Co2HfSi2 [I4/mmm, tetragonal], under biaxial strain of +2% in the (110) plane, other dimensions fixed by PET-OMat-S (machine-learned potential) → lowest optical phonon frequency at Γ (imaginary shown as negative) 113.2 cm⁻¹
ordered Ga1.5Al0.5PBi [P3m1, trigonal] by WC → cell volume per atom 25.9 Å^3/atom
Lu3ScSe3O4 [Amm2, orthorhombic] by GGA-PBEsol → polycrystalline shear modulus in the Voigt-Reuss-Hill approximation 38.35 GPa, polycrystalline Young's modulus (Hill) 102.1 GPa, Voigt-Reuss-Hill Poisson ratio ν_VRH 0.331, longitudinal wave velocity of the polycrystalline aggregate 4.329 km/s, S-wave velocity of the polycrystalline material 2.177 km/s, Debye temperature from elastic wave velocities 287.0 K
NaIn2BiI6 [R3, rhombohedral] by GGA-PBEsol → calculated energy band gap 1.66 eV
BiSeO [I4/mmm], at 4 GPa by HSE → calculated energy band gap 1.04 eV
cubic antiperovskite Ca3GeO [Pm-3m, cubic], uniaxial strain ε = -0.75% along [001] by r²SCAN → cell volume per atom 20.7 Å^3/atom [observed: unstrained Ca3GeO (Pm-3m): volume 21.14 Å³/atom (diffraction)]
ordered MgSnSe1.5Te0.5 [Cm, monoclinic] by MS0 → hole effective mass m_h* harmonically averaged over directions 0.223 m₀
TiNbMo2 [Fm-3m, cubic] by PET-OMAD-S (machine-learned potential) → bulk modulus 180 GPa